Ga7Te10 [R32, rhombohedral], zinc incorporated on the gallium sublattice (ZnGa) / the study of a defect (r2SCAN+rVV10, against HSE06's band edges) / defect's formation energy in mid-gap, under the growth that favours it 0.24 eV
MgSi [P2_1/m, monoclinic] / DFT-LDA / shear modulus 31 GPa / Young's modulus 80 GPa
CaF2-type platinum dialuminide (331) / r2SCAN meta-GGA / surface energy 1.49 J/m2
La2Sc3Ga4 [P2_1/c, monoclinic] / r2SCAN+rVV10 / density 5.44 g/cm³ / energy above competing phases -3 meV/atom / cohesive energy 4.36 eV/atom / states at Fermi level 0.59 per eV per atom
La3GaTe2 [Fddd, orthorhombic] / r2SCAN meta-GGA / volume 33.7 Å³/atom
Ba2ZrO4 [Pbam] / r2SCAN meta-GGA / shear modulus 44 GPa / Young's modulus 116 GPa
CsCeS2 [R-3m, rhombohedral] / r2SCAN meta-GGA / density 4.36 g/cm³ / energy above competing phases -138 meV/atom / cohesive energy 4.77 eV/atom
Sc3RuC4 [Immm] / DFT (PBEsol) / volume 11.2 Å³/atom; vs experimental value: volume = 11.51 Å³/atom (293 K, diffraction)
α-zinc diphosphide, palladium interstitial defect (Pd_i) / the study of a defect in DD-RSH-CAM (with r2SCAN's lattice and size correction) / defect's donor level by DD-RSH-CAM, below the conduction-band bottom 1.56 eV / defect's deepest level by DD-RSH-CAM, from the nearer band edge 0.61 eV
Ti5Si3C [P6_3/mcm, hexagonal] / DFT (PBEsol) / formation energy -0.90 eV/atom
BiOS [I4/mmm, tetragonal] / r2SCAN meta-GGA / formation energy -0.87 eV/atom
Y2Ti3O9 [Pnma, orthorhombic], neutral vacant oxygen site (VO) / r2SCAN meta-GGA / change of the net moment by a vacancy 0.00 μB
rhodium triantimonide [Im-3, cubic] / r2SCAN+rVV10 / volume 24.9 Å³/atom; vs experimental value: volume = 24.59 Å³/atom (diffraction)
Pr3Si2 [P4/mbm, tetragonal] / r2SCAN meta-GGA / formation energy -0.69 eV/atom
Gd2Pd2In [P4/mbm, tetragonal] / r2SCAN meta-GGA / largest atomic moment 7.07 μB / magnetisation 0.00 T / size of the spin polarisation at Fermi level 0.00 % / lead of parallel spins over the best other order -10 meV per magnetic atom
Zr3SiN (010) [Cmcm, orthorhombic] / the study of adsorption in HSE06 (starting from r2SCAN's structures) / adsorption energy of OH by HSE06 -2.471 eV
MgBeSn2P4 (100) [I-4, tetragonal] / r2SCAN meta-GGA / surface energy 0.94 J/m2
Zr10Al6N2Cl [C2/m, monoclinic], NM calculation / r2SCAN meta-GGA / volume 18.2 Å³/atom
TaRh4Zn3 [P4/mmm, tetragonal] / r2SCAN meta-GGA / bulk modulus 215 GPa
Cu2Ga2TeS3 [C2, monoclinic] / r2SCAN+rVV10 / shear modulus 35 GPa / Young's modulus 92 GPa
PrEu2 [I4/mmm, tetragonal] / r2SCAN meta-GGA / density 6.14 g/cm³ / energy above competing phases 8 meV/atom / states at Fermi level 1.29 per eV per atom
CaVO2 [R-3m, rhombohedral] / r2SCAN+U / energy of a vacancy of O in a face 6.12 eV
Ca2P2Se6 (011) [P2_1/c, monoclinic] / band alignment in G0W0 (on r2SCAN's bands) (remark: about 0.4 eV more on a face of like energy) / ionisation energy by G0W0 at the most stable face 6.63 eV / electron affinity by G0W0 2.98 eV
Mn5Si3-type Zr5Si3 (0001) / r2SCAN meta-GGA (remark: on the ZrSi side of (0001), with the saddle 0.25 eV below the gas) / barrier to splitting gaseous H2 in r2SCAN 0 eV